| Crystal | Symmetry | System | Method | Remark | Result | lab value |
|---|---|---|---|---|---|---|
| RuB2 | Pmmn | (100) surface, 5.7 Å film | HSE06 | - | computed band gap 0.00 eV | bulk RuB2 (orthorhombic layered, puckered boron honeycomb, Pmmn): band gap = 0 eV (metallic, no gap) |
| SrCa3Y2O6 | #8 | - | r²SCAN | - | formation energy -3.09 eV per atom | - |
| NbGeAs(1 0 0) | #129 | 7.1 Å film | LDA | - | work function 4.72 eV | - |
| MgLa2MnO6 | R-3 | Ca substituting for Mg, 1 in 4 | PBEsol | - | net spin moment of the cell 12 μB; largest spin moment on one atom 2.457 μB | - |
| Sr2MnO3Cl | P4/nmm | (100) surface, 3.9 Å film | PBEsol | - | magnetic moment 0.57 μB per atom | - |
| Ca2RhAgN | #123 | neutral Ag monovacancy, 30-atom cell, from the pure elements | PET-OMAD-S (machine-learned potential) | - | formation energy 0.37 eV | - |
| PbCdSTe | Pmm2 | neutral Cd-on-Te antisite (next to 2 Cd and 4 Pb), 32-atom cell, from the pure elements | MS1 | doubtful: it includes the strain energy of another functional's geometry | formation energy 1.21 eV | - |
| BaCuSi | P213 | neutral Si-on-Cu antisite, 24-atom cell, from the pure elements | SCAN+rVV10 | doubtful: it includes the strain energy of another functional's geometry | formation energy -0.14 eV | - |
| Co2CuAg4Al | P4mm | - | PBEsol | doubtful: the cell and its end members may not have kept one structure | energy of mixing from Co2Cu5Al and Co2Ag5Al in the Pmm2 structure 40.34 meV/atom | - |
| SrCo4Ge6 | I-42m | (001) surface, 8.5 Å film | PBEsol | - | surface energy 1.34 J/m² | - |
| BaP2O4H4 | #68 | neutral H monovacancy, 44-atom cell | rVV10 | - | net spin moment of the cell 1 μB; largest spin moment on one atom 0.113 μB | - |
| Ca2ZnGa6(1 1 0) | #12 | 15.1 Å film | r²SCAN | - | mean distance to the nearest neighbour 2.698 Å; distance between the film's outermost nuclei 14.35 Å; shortest distance between two atoms 2.532 Å | - |
| MoSi2-type Au2Al | #139 | Cd substitutional on Al, 1 in 16 | HSE06 | - | density of states within about 0.4 eV of the Fermi level 0.218 states/eV per atom | - |
| MgCd3Te4 | #215 | - | PBEsol+D3(BJ) | - | bulk modulus 44 GPa | - |
| monoclinic lanthanum tantalate | #14 | - | B3LYP | - | computed widest gap near the Fermi level 5.283 eV; computed gap between filled and empty levels 5.283 eV | - |
| PtCoNi2Ge4 | #6 | - | r²SCAN | - | formation energy -0.30 eV per atom | - |
| Nb3Ru5B2 | #127 | neutral Nb on the Ru site (4-fold site), 40-atom cell | PBEsol | - | density of states within about 0.4 eV of the Fermi level 0.378 states/eV per atom | - |
| ilmenite-type magnesium metagermanate | - | - | GW (G₀W₀@r2SCAN) | - | computed band gap 6.74 eV | MgGeO3 (Pbca): optical gap = 5.68 eV (polycrystal, 295 K, diffuse reflectance) |
| zeta-Cu10Sn3 | #176 | Ag substitutional on Cu (site 2 of 4), 1 in 20 | r²SCAN | - | density of states within about 0.4 eV of the Fermi level 0.215 states/eV per atom | - |
| Sr2Ca2Zn3 | #166 | - | PET-OMat-S (machine-learned potential) | - | lowest optical phonon at the zone centre (negative if imaginary) 63.30 cm⁻¹ | - |
| ilmenite-type calcium stannate | - | Pt substitutional on Sn, 1 in 8 | PBEsol | - | substitution energy 3.56 eV | - |
| YNi2In(10-10) | #194 | 7.5 Å film | HSE06 | - | density of states within about 0.2 eV of the Fermi level 0.523 states/eV per atom | - |
| Ir6Cu6Al11Ga | Cm | far pair | PBEsol | doubtful: the cells may differ in a second way, such as a distortion that only some of them made, so their differences needn't come from the stated change | interaction energy of the pair (negative for attraction) 0.008 eV | - |
| IrGeSe | #4 | - | PBEsol | - | volume 17.7 Å³ per atom | - |
| KAsF6 | C2/m | (001) surface, 12.6 Å film | HSE06 | - | ionization energy 11.30 eV | - |
| niobium gallium carbide MAX phase | - | Cl substitutional on C, 1 in 8 | HSE06 | - | substitution energy 4.42 eV | - |
| W2SnTe2S2Se2 | - | isolated sheet | PBEsol | - | work function 4.82 eV | - |
| Ti2Te | I4/mmm | - | HSE06 | - | density of states within about 0.2 eV of the Fermi level 0.501 states/eV per atom; mean Fermi velocity 5.408 10⁵ m/s | - |
| trirutile-type nickel tantalate | - | In substitutional on Ta, 1 in 8 | HSE06 | - | computed gap between filled and empty levels 1.101 eV; net spin moment of the cell 6 μB; largest spin moment on one atom 1.747 μB | - |
| V3S2 | - | sheet | PBEsol | - | density of states within about 0.4 eV of the Fermi level 0.755 states/eV per atom | - |
| K2HgTe2(0 1 0) | #12 | 10.6 Å film | r²SCAN | - | computed smallest direct gap 2.097 eV | - |
| SrRu2BGe2 | #123 | neutral Sr monovacancy, 24-atom cell | r²SCAN | - | largest shift of a host atom 0.262 Å | - |